Calculated properties

- Cd5HgS3Se3 in #156: evGW0@r²SCAN calculated direct band gap 1.225 eV
- Rh5Ni in P4/mmm, -1% uniaxial strain along [001]: HSE06 density of states within about 0.2 eV of the Fermi energy 0.838 states/eV per atom, energy difference ΔE with respect to the unstrained lattice 1.129 meV atom⁻¹, uniaxial stress σ (positive in tension) -2.826 GPa
- ordered GaAs0.2Sb0.8 in #160: SG4 formation energy per atom -0.10 eV/atom
- hexagonal iron germanide in #191, -1.2% uniaxial strain parallel to [1-100]: r²SCAN density of states within about 0.2 eV of the Fermi energy 0.526 states/eV per atom, spin polarisation in the vicinity of the Fermi level 2.22 %, largest local magnetic moment (spin contribution) 2.375 Bohr magnetons, energy difference ΔE with respect to the unstrained lattice 1.411 meV atom⁻¹, uniaxial stress σ (positive in tension) -2.647 GPa; vs measured: unstrained FeGe (hexagonal, P6/mmm): ordered moment = 1.67 μB (for Fe, 4.2 K)
- MgSSe2Zn2 in #156: HSE06 calculated direct band gap 1.506 eV
- MnPtCu2 in I4/mmm: HISS average volume per atom 13.8 Å^3/atom
- rutile ruthenium(IV) oxide, -1.5% biaxial strain parallel to (110): SevenNet-l3i5 (machine-learned potential) (remark: without LO-TO splitting) highest phonon wavenumber at q = 0 (without LO–TO splitting) 608 cm⁻¹; vs measured: unstrained RuO2 (rutile, P42/mnm): highest zone-centre phonon = 715 cm⁻¹ (B2g, highest of Raman-active modes only, Raman scattering)
- CsCuSe in Cmcm: GGA-PBEsol formation energy per atom -0.69 eV/atom
- CaF6Pd in #225: r²SCAN (remark: doubtful) effective mass of electrons 1.75 m_0
- B2CaNi2 in #15: r²SCAN+rVV10 formation energy per atom -0.41 eV/atom
- CsKIn2Pb2 in P4mm: LDA lowest q = 0 optical phonon frequency ν_opt (minus sign if imaginary) 28.93 cm⁻¹
- RbLi2YCl6 in R-3, at 2 GPa: revM06 calculated bandgap 8.46 eV
- KHg2AlS4 in I222: EV93 hole effective mass (harmonic mean over directions) 1.658 m_0
- IrPt2 in #139: GGA-PBEsol in-plane ρλ product 3.816 10⁻¹⁶ Ω m², out-of-plane (c-axis) ρλ product 3.998 10⁻¹⁶ Ω m²
- Cs2AcLaSe4 in P2/m: r²SCAN+SOC formation energy per atom -2.10 eV/atom
- C40 CrSi2 in P6222, -1.5% biaxial strain in the (0001) plane, other dimensions held: HSE06 calculated direct band gap 1.702 eV; vs measured: unstrained CrSi2 (P6222): smallest direct gap = 0.67 eV (optical absorption)
- CdHfPd6 in #123: LDA density of states within about 0.2 eV of the Fermi energy 0.690 states/eV per atom
- NbPdWZr in #71, -2% uniaxial strain parallel to [010]: GGA-PBEsol (remark: without LO-TO splitting) highest phonon wavenumber at q = 0 (without LO–TO splitting) 255 cm⁻¹
- Al2Cu2Pd2TiZr in #115: PET-MAD-S 1.6 (machine-learned potential) lowest q = 0 optical phonon frequency ν_opt (minus sign if imaginary) 30.10 cm⁻¹
- Ag2Au3 in #12, +1.2% biaxial strain parallel to (001): r²SCAN length of lattice vector a 9.743 Å, b-axis lattice constant 2.946 Å, lattice parameter c 7.099 Å, density ρ 15.28 g/cm3, mean nearest-neighbour distance 2.886 Å, smallest first-neighbour distance of silver 2.898 Å
- sphene (calcium titanium silicate) in #15: r²SCAN+D3(BJ)-ATM calculated bandgap 3.49 eV
- InIrY2 in #123: PET-OMAD-S (machine-learned potential) formation energy per atom -0.69 eV/atom
- Hg2Mg3S6Zn in #156: HSE06 lowest q = 0 optical phonon frequency ν_opt (minus sign if imaginary) 24.24 cm⁻¹
- c-titanium(IV) sulfide: GFN1-xTB (tight binding) average volume per atom 18.8 Å^3/atom; vs measured: TiS2 (C2/m): volume = 39.12 Å³/atom (diffraction)
- S2SnSr in #26: rVV10 density ρ 4.144 g/cm3, mean nearest-neighbour distance 2.824 Å, length of lattice vector a 4.217 Å, b-axis lattice constant 4.272 Å, lattice parameter c 12.03 Å, ⟨d⟩ from the Sr site to its 3 NNs 3.003 Å
- AsOsPd in #216: PET-OMat-S (machine-learned potential) (remark: without LO-TO splitting) highest phonon wavenumber at q = 0 (without LO–TO splitting) 237 cm⁻¹
- B2Co3La in #191: MACE-MPA-0 (machine-learned potential) highest zone-center phonon frequency of the computed cell 648.4 cm⁻¹
- CN4Ta2Ti3 in #156: MACE-MPA-0 (machine-learned potential) formation energy per atom -1.10 eV/atom
- L12 TiCo3 in Pm-3m, +2.4% biaxial strain in the (110) plane: r²SCAN (remark: doubtful) average volume per atom 11.9 Å^3/atom; vs measured: unstrained TiCo3 (Pm-3m): volume = 11.38 Å³/atom (diffraction)
- Cd4Mg2S3Se3 in #156, +2% (0001) biaxial strain, out-of-plane dimension fixed: LDA energy difference ΔE with respect to the unstrained lattice 8.016 meV atom⁻¹, average in-plane stress (tensile positive) 2.408 GPa
- clausthalite (lead(II) selenide), shear strain of +5.4% between the [001] and [110] directions: MN12-SX calculated direct band gap 1.087 eV; vs measured: unstrained PbSe (rocksalt, Fm-3m): smallest direct gap = 0.29 eV (300 K, direct)
- CaCu2Sn in #166: PET-MAD-S 1.6 (machine-learned potential) lowest q = 0 optical phonon frequency ν_opt (minus sign if imaginary) 35.59 cm⁻¹